According to HSE06@PBE, a sheet of ZrSnS4 (+1.6% uniaxial strain in its plane, at right angles to a shortest lattice vector) has an IP of 7.18 eV.
According to GGA-PBE, RuIrNiCu (Pmm2) (-0.5% uniaxial strain along [100]) has an average volume per atom of 12.9 Å3/atom.
According to MACE-MPA-0 (machine-learned potential), a sheet of NbSe2 (+0.5% uniaxial strain in its plane, at right angles to a shortest lattice vector) has a minimum optical phonon frequency ω_min at the Γ point (imaginary modes negative) of 111.3 1/cm.
Experimentally, InN (P63mc) at ambient pressure has a volume of 15.39 Å³/atom (diffraction). According to PET-MAD-S 1.6 (machine-learned potential), cubic indium(III) nitride (at a pressure of 3 GPa) has an average volume per atom of 15.3 Å3/atom.